Calculations on ZrSnS3Se in P3m1, #156 with r²SCAN yield a computed band gap of 1.02 eV.
Calculations on VTaO4 in Cmmm, #65 (under biaxial strain of +1% in the (100) plane) with r²SCAN yield a computed band gap of 0.00 eV.
Calculations on wurtzite beryllia (under biaxial strain of +0.8% in the (10-10) plane) with HSE06 yield a computed band gap of 9.36 eV. In experiments on unstrained BeO (wurtzite, P63mc), the band gap is 10.6 eV.
Calculations on an atomically thin sheet of ZrSSe with r2SCAN+rVV10 yield a computed band gap of 0.91 eV.
With PBEsol, we obtain for AuCu5I6 in P3m1, #156 a computed band gap of 0.77 eV.
With rev-vdW-DF2, we obtain for SnPbO2 in P4/nmm, #129 a computed band gap of 0.68 eV.
Calculations on an atomically thin sheet of arsenic (As) with HSE06 yield a computed band gap of 0.82 eV.
With PBEsol, we obtain for Y2Re2AlSb in Amm2, #38 a computed band gap of 0.00 eV.
With HSE06@PBE, we obtain for W2S3Se in P3m1, #156 (under biaxial strain of +1% in the (0001) plane) a computed band gap of 1.26 eV.
With PBE, we obtain for In3AlN4 in C2/m (+2% uniaxial strain along [010]) a computed band gap of 0.38 eV.
Calculations on AlBN2 in P-4m2, #115 (sheared by +3.6% between the [100] and [001] axes) with r²SCAN yield a computed band gap of 3.60 eV.
Calculations on Zr3GeSi2N8 in Pm, #6 with HSE06@PBE yield a computed band gap of 3.03 eV.